NbPtGe (Pnma): theory against experiment

### Band gap
| source | value | notes |
|---|---|---|
| DFT-PBE | 0.00 eV | calculated |
| HSEsol | 0.00 eV | calculated |
| TM | 0.00 eV | calculated |
| DFT (LDA) | 0.00 eV | calculated |
| DFT-PBEsol | 0.00 eV | calculated |
| OFR2 | 0.00 eV | calculated |
| v2-sregTM | 0.00 eV | calculated |
| r2SCAN+SOC | 0.00 eV | calculated |
| DFT-r2SCAN | 0.00 eV | calculated |
| optB88-vdW | 0.00 eV | calculated |
| HSE12s+SOC | 0.00 eV | calculated |
| rev-vdW-DF2 | 0.00 eV | calculated |
| DFT-HSE06 | 0.00 eV | calculated |
| MS-PBEl | 0.00 eV | calculated |
| experiment | 0 eV | metallic, no gap |